* Ba3(AsO4)As (R3m): r2SCAN+rVV10 formation energy -2.1 eV atom⁻¹
* calcium iron chloride CaFe2Cl6 (P-31m): DFT-r2SCAN (remark: the magnetic order is undecided) maximum on-site magnetic moment 3.54 μ_B, Js 0.00 T, energy of the lowest non-ferromagnetic order relative to the ferromagnetic state -1 meV per magnetic atom
* copper aluminum selenide CuAlSe2 (Pmc21): DFT-HSE06 formation energy -0.8 eV atom⁻¹
* potassium calcium bromide KCaBr3 (Pm-3m): DFT-r2SCAN ρ_calc 2.92 g/cm3, energy above the convex hull of competing phases 69 meV/atom
* LiC3I (P3): r2SCAN+rVV10 ρ_calc 3.31 g/cm3, energy above the convex hull of competing phases 39 meV/atom, cohesion energy 5.75 eV atom⁻¹
* KTcO5P (C2/m), no spin: DFT-r2SCAN mean atomic volume 12 Å3/atom
* Cs2KRhF6 (Fm-3m): DFT-r2SCAN bulk modulus K 41 GPa
* BiBO3 (P32): r2SCAN+rVV10 mean atomic volume 12 Å3/atom [expt.: BiBO3 (P21/c): volume = 13.07 Å³/atom (diffraction)]